DFT results

orthorhombic VW3 [Cmmm, no. 65], +0.8% biaxial strain in the (010) plane | DFT (r2SCAN) | lattice constant a 3.152 Å | lattice constant b 4.429 Å | lattice constant c 8.820 Å | density 16.25 g/cm³ | mean distance to the nearest neighbour 2.679 Å | shortest distance from W to its first shell of neighbours 2.666 Å
tetragonal NaAsTe2 [P4/mbm, no. 127] | PET-MAD-S 1.6 (machine-learned potential) | formation energy -0.19 eV/atom
tetragonal Na2CaOF2 [P4/mmm, no. 123] | DFT (PBE) | volume 17.0 Å³/atom
monoclinic HfNbIr2O8 [C2/m, no. 12] | DFT (PBEsol) | bulk modulus 264 GPa
YInGa2O6 [Cm], -1.2% uniaxial strain along [100] | DFT (PBE) | theoretical band gap 1.98 eV
tetragonal Bi2Cd [I4/mmm, no. 139], on the lattice of Bi2Pd | r2SCAN+rVV10 (remark: without LO-TO splitting) | highest zone-center phonon 126 cm-1
orthorhombic Na2GeO3 [Cmc2_1, no. 36], +2.25% biaxial strain in the (001) plane, other dimensions held | HSE06@PBE | theoretical band gap 4.67 eV
orthorhombic PtPd2 [Cmmm, no. 65] | DFT (PBE) | density 14.71 g/cm³ | mean distance to the nearest neighbour 2.784 Å | lattice constant a 3.952 Å | lattice constant b 11.81 Å | lattice constant c 3.945 Å
tetragonal NaZnAs [P4/nmm, no. 129], +1.5% biaxial strain in the (001) plane | HSE06@PBE | theoretical band gap 1.17 eV
VCr2Sn [Fm-3m] | DFT (r2SCAN) (remark: doubtful) | bulk modulus 122 GPa
orthorhombic ordered W0.5Mo0.5 [Cmmm, no. 65], +2% biaxial strain in the (001) plane | EAM (force field) | energy relative to the unstrained cell 18.73 meV/atom | mean in-plane stress, positive in tension 9.143 GPa
monoclinic In2Ga2P3Bi [Cm, no. 8] | DFT (PBEsol) | volume 25.2 Å³/atom
orthorhombic ordered Mg0.75Cd0.125Zn0.125S [Cmmm, no. 65] | DFT (r2SCAN) | theoretical smallest direct gap 1.527 eV
cubic ordered Hf0.25Zr0.75C [Pm-3m, no. 221] | PET-OMat-S (machine-learned potential) | formation energy -0.94 eV/atom
orthorhombic VPtNi [Imm2, no. 44] | PET-OMat-S (machine-learned potential) | formation energy -0.43 eV/atom
CdHg3S2Se2 [P3m1], at 8 GPa | DFT (PBE) | theoretical band gap 0.00 eV
orthorhombic CoAgRu [Imm2, no. 44], on the lattice of CoAgCu | DFT (PBEsol) | mean distance to the nearest neighbour 2.518 Å | mean distance from the Ru site to its 12 nearest neighbours 2.631 Å
Al2SeS, sheet | DFT (PBEsol) | mean in-plane Young's modulus of the sheet 76.16 N/m
tetragonal BaAl2ZrO6 [P4/mmm, no. 123] | rigid-ion Morse (force field) | volume 10.6 Å³/atom
hexagonal HfSiC2 [P6_3mc, no. 186] | DFT (PBEsol) | formation energy -0.05 eV/atom
orthorhombic BN [Fmm2, no. 42], -2.4% biaxial strain in the (010) plane | GFN1-xTB (tight binding) | energy relative to the unstrained cell 38.50 meV/atom | mean in-plane stress, positive in tension -29.31 GPa
orthorhombic TiW2TaSi4 [Pmm2, no. 25] | PET-MAD-S 1.6 (machine-learned potential) (remark: doubtful: it relaxed to a cell whose proportions differ from the given one's by over 8%) | formation energy -0.21 eV/atom
rhombohedral ordered SnS1.75Se0.25 [R3m, no. 160], -2% uniaxial strain along [0001] | DFT (PBE) | lattice constant a 7.562 Å | lattice constant c 17.86 Å | density 4.382 g/cm³ | mean distance to the nearest neighbour 2.605 Å | shortest distance from S to its first shell of neighbours 2.588 Å | longest distance from S to its first shell of neighbours 2.615 Å
monoclinic TlInTe5 [C2, no. 5] | PBE+D3(BJ) | formation energy -0.19 eV/atom
orthorhombic ordered In0.75Ga0.25Sb0.5P0.5 [Cmm2, no. 35], at 4 GPa | DFT (PBEsol) | lattice constant a 8.372 Å | lattice constant b 8.471 Å | lattice constant c 5.987 Å | density 5.629 g/cm³ | mean distance to the nearest neighbour 2.487 Å | shortest distance from Ga to its first shell of neighbours 2.376 Å
tetragonal Pb3Ti2SnO9 [P4/mmm, no. 123], at 6 GPa | DFT (r2SCAN) | volume 12.3 Å³/atom
monoclinic ordered Si2.5Ge0.5N4 [Pm, no. 6], +2.4% uniaxial strain along [010] | GFN1-xTB (tight binding) | electron effective mass 0.86 m_e
trigonal ordered Na0.5Li0.5S [P3m1, no. 156] | DFT (PBE) | theoretical band gap 1.14 eV
trigonal ordered Cd0.5Zn0.5Te [P3m1, no. 156], +0.75% uniaxial strain along [11-20] | PET-MAD-S 1.6 (machine-learned potential) | volume 31.9 Å³/atom
rhombohedral ordered Ga1.5Al0.5O3 [R3, no. 146], +1.2% uniaxial strain along [11-20] | DFT (PBEsol) | theoretical band gap 3.21 eV [measured: Ga1.5Al0.5O3 (alloy, monoclinic beta, C2/m): band gap 5.15 eV (film, XPS energy loss onset)]
trigonal Cd2ZnSeTe2 [P3m1, no. 156] | DFT (PBEsol) | elastic constant C13 31.89 GPa | elastic constant C33 80.82 GPa | elastic constant C44 14.77 GPa | Poisson's ratio (Hill average) 0.339 | longitudinal speed of sound in a polycrystal 3.489 km/s | transverse speed of sound in a polycrystal 1.722 km/s
tetragonal FeCo2Ni [I4/mmm, no. 139] | EAM (force field) (remark: without LO-TO splitting) | highest zone-center phonon 312 cm-1